Simulation summary

When CoNi$_4$Cu$_5$ (P$\bar{6}$m2, No. 187) (at 5 GPa) is calculated with DFT (PBEsol), the net magnetic moment μ is 0.16 μB/atom. When MoWO$_4$ (Pc, No. 7) (on the lattice of HfWO4) is calculated with DFT (r2SCAN), the calculated E$_g$ is 0.00 eV. When B2NP (P-6m2) is calculated with rev-vdW-DF2 (remark: without LO-TO splitting), the highest Γ-point phonon frequency is 1337 cm-1. When tin dioxide (P3$_2$21, No. 154) is calculated with DFT (r2SCAN), the average volume per atom is 16.7 Å3/atom. In experiments on SnO2 (P42/mnm), the volume is 11.91 Å³/atom (diffraction). We ran MACE-MPA-0+D3(BJ) (machine-learned potential) on ZnSnO2 (P4mm) and found that its average volume per atom is 16.5 Å3/atom. When NbNiSi (F$\bar{4}$3m, No. 216) (at 1.5 GPa) is calculated with DFT (LDA) (remark: without LO-TO splitting), the highest Γ-point phonon frequency is 319 cm-1. We ran DFT (r2SCAN) on MnFe5 (P-3m1) (+1.5% biaxial strain in the (0001) plane, other dimensions held) and found that its density of states within about 0.2 eV of the Fermi energy is 0.861 states/eV per atom, its spin polarization near E$_F$ is -36.29 % and its highest spin moment of any atom is 3.128 μ_B. We ran DFT (PBEsol) on TaNb$_5$C$_6$ (P$\bar{6}$, No. 174) and found that its density of states within about 0.4 eV of the Fermi energy is 0.553 states/eV per atom. When NiZnGa$_4$ (C2/m, No. 12) (-1.5% biaxial strain in the (001) plane) is calculated with DFT (PBEsol), the maximum distance from Zn to its first-shell neighbors is 2.675 Å and the strain along the (001) plane normal is 1.471 %. When wurtzite indium phosphide (P6$_3$mc, No. 186) (+0.8% uniaxial strain along [1-100]) is calculated with DFT (PBEsol), the average strain perpendicular to the loading direction is -0.218 %. When Zn$_4$ZrP$_2$Sb$_2$ (P4/mmm, No. 123) is calculated with DFT (PBEsol), the density of states within about 0.2 eV of the Fermi energy is 0.239 states/eV per atom. We ran DFT (PBEsol) on zirconium carbide (P6$_3$/mmc, No. 194) and found that its bulk modulus B$_0$ is 184 GPa. Experiment gives ZrC (Fm-3m) a bulk modulus of 220 GPa (single crystal, 298 K). We ran DFT (PBE) on TaOS (Cmmm) and found that its formation energy is -1.66 eV/atom. When LaNi$_2$Sn$_2$ (P4/nmm, No. 129) is calculated with DFT (PBE), the calculated E$_{CBM}$ − E$_{VBM}$ over the mesh k-points only (may exceed the true E$_g$, taken as 0 if below 0.1 eV) is 0.00 eV. When W$_3$MoSe$_8$ (Imm2, No. 44) is calculated with rVV10, the calculated E$_g$ is 0.88 eV. We ran DFT (LDA) on MnP-type PtGe (Pnma) and found that its density of states within about 0.2 eV of the Fermi energy is 0.253 states/eV per atom. We ran DFT (PBE) on Hf$_3$TiC$_4$ (Cmmm, No. 65) (+3% shear strain between [010] and [100]) and found that its calculated E$_g$ is 0.00 eV. When silver is calculated with SevenNet-0 (machine-learned potential), the polycrystalline shear modulus in the Voigt-Reuss-Hill approximation is 15.75 GPa, the isotropic Young's modulus in the Voigt–Reuss–Hill (VRH) scheme is 44.67 GPa, the C$_{11}$ is 104.2 GPa, the C$_{12}$ is 84.40 GPa, the C$_{44}$ is 21.49 GPa and the polycrystalline Poisson's ratio ν (Hill average) is 0.418. When Ag (Fm-3m) is measured, the shear modulus is 27 GPa (isotropic), the Young's modulus is 76 GPa (fcc, 293 K), the C11 is 120 GPa (fcc, single crystal, 298 K), the C12 is 93.7 GPa (single crystal, 298 K), the C44 is 46.1 GPa (fcc, 298 K) and the Poisson's ratio is 0.38 (fcc). We ran MACE-MPA-0+D3(BJ) (machine-learned potential) on MgCdZn$_2$O$_4$ (Amm2, No. 38) (+2.4% biaxial strain in the (001) plane) and found that its strain-induced change in total energy is 7.476 meV/atom and its average in-plane stress (tensile positive) is 3.628 GPa. We ran DFT (PBEsol) on zinc tin antimonide (I$\bar{4}$2d, No. 122) (+0.8% uniaxial strain along [001]) (remark: without LO-TO splitting) and found that its highest Γ-point phonon frequency is 201 cm-1. We ran DFT (LDA) on Ga$_2$AlBN$_4$ (Pm, No. 6) and found that its average electron effective mass is 0.33 m_0. When RuFe (Cmmm, No. 65) is calculated with DFT (PBE), the lattice parameter a is 2.863 Å, the cell parameter along the b axis is 4.376 Å, the c lattice constant is 4.234 Å, the density is 9.823 g/cm3, the average nearest-neighbor distance is 2.556 Å and the min. NN distance for Ru is 2.556 Å. When WMo$_2$S$_6$ (P3m1, No. 156) (+2% uniaxial strain along [11-20]) is calculated with PBE+D3(BJ) (remark: doubtful), the average electron effective mass is 0.69 m_0. We ran DFT (r2SCAN) on Ga3B2N5 (I-4m2) and found that its density is 5.550 g/cm3, its average nearest-neighbor distance is 1.761 Å, its lattice parameter a is 2.891 Å, its c lattice constant is 21.53 Å and its average distance from the B site to its 4 nearest neighbors is 1.669 Å.